PBE0@PBE predicts that the (001) surface of rutile SnO2 (space group P42/mnm) (6.4 Å film) has a calculated band gap of 3.2 eV. Experimentally, bulk SnO2 (rutile, P42/mnm) has a band gap of 3.8 eV (powder, UV-vis-NIR diffuse reflectance).
HSE06@PBE gives the (100) surface plane of α-CdSO4 (space group No. 31) (9.8 Å film) a calculated band gap of 4.9 eV.
DFT (PBE) gives the neutral oxygen vacancy (site 2 of 4) in ordered Ba0.5Sr0.5TiO3 (space group No. 38) (30-atom cell, from the pure elements) a formation enthalpy of 5.4 eV.
DFT (r2SCAN) gives the (010) surface plane of Ge2BiSbTe5 (space group No. 8) (6.1 Å film) a mean nearest-neighbor separation of 2.771 angstrom, a height difference between the highest and lowest nuclei in the film of 3.488 angstrom and a shortest interatomic distance d_min of 2.696 angstrom.